| crystal | symmetry | system | theory | remark | result | expt. |
|---|---|---|---|---|---|---|
| SnAl3La2 | Pmm2 | - | r²SCAN | - | magnetic moment per atom 0.0 Bohr magnetons per atom | - |
| Pd13Te2 | P-1 | - | r2SCAN, intrinsic part, bands filled at 300 K | - | r²SCAN intrinsic SHC for a spin current polarized along its flow direction 138 ħ/e S/cm; spin-Hall conductivity (SHC) at the r²SCAN level 568 ħ/e S/cm | - |
| GaIn2Na | Pnma | - | r2SCAN+rVV10 | - | E_form -0.2 eV per atom | - |
| AlCdSbSe | R3m | - | HSE | - | lattice thermal conductivity κa at 300 K (Boltzmann transport, HSE06 hybrid functional) 9.53 W/mK; κL along b at 300 K (BTE, HSE06) 9.53 W/mK; HSE06 κph(300 K) along the crystallographic c axis from the Peierls–Boltzmann equation 7.97 W/mK; thermal-conductivity-weighted median phonon mean free path at 300 K from HSE06 BTE calculations 80.9 nm; Tr(κL)/3 of the isotope-pure crystal at 300 K from the phonon Boltzmann equation with HSE06 9.21 W/mK; Γ_4ph/Γ_total of heat-carrying modes (300 K, BTE, HSE06) 16.0 % | - |
| Ba2LuSbO6 | Fm-3m | - | r2SCANh | - | calculated smallest direct band-gap energy Eg,dir 5.43 eV; mass density 7.62 g/cm3; energy above the lowest-energy combination of other phases -122 meV/atom | - |
| double perovskite lanthanum magnesium titanate | - | temperature: 300, mass of: La, mass: 45.0 | Boltzmann equation in r2SCAN, with La's mass set to 45 | - | relative coherence contribution to the lattice thermal conductivity at 300 K (BTE, r2SCAN, one element's mass changed) 13.33 %; 4-phonon to total scattering rate ratio τ_4ph⁻¹/τ_tot⁻¹ for heat-carrying modes with one element's mass rescaled (phonon BTE, r2SCAN, 300 K) 7.0 %; phonon mean free path at 50% cumulative lattice thermal conductivity at 300 K (BTE, r2SCAN, one element's mass changed) 30.9 nm; r2SCAN phonon thermal conductivity in the a direction at 300 K from Boltzmann transport theory with one element's mass artificially altered 6.07 W/mK; r2SCAN lattice thermal conductivity κ_lat in the b direction at 300 K from the Boltzmann transport equation with one element's mass altered 5.05 W/mK; lattice thermal conductivity along the c axis at 300 K (BTE, r2SCAN, one element's mass modified) 5.82 W/mK | - |
| La2Ti2O7 | Cmc21 | - | r²SCAN | - | calculated Kane energy EP of the lowest direct interband transition 0.18 eV | - |
| zirconium monosulfide (ZrS) | P4/nmm | - | r²SCAN | - | atomic volume 18 A^3/atom | volume = 19.88 Å³/atom (diffraction) |
| Al2GeSe | I-42d | (211) surface | r²SCAN | - | E_surf 0.8 J m-2 | - |
| PbSi3O8 | P3221 | - | HSE | - | calculated smallest direct band-gap energy Eg,dir 3.81 eV | - |
| Sc2Se | Pnma | - | r²SCAN | the magnetic order is undecided | magnetic moment per atom 0.2 Bohr magnetons per atom | - |
| AlSiTe | R-3m | - | HSE06+D3 | - | Tr(κL)/3 of the isotope-pure crystal at 300 K from the phonon Boltzmann equation with HSE06 24.63 W/mK | - |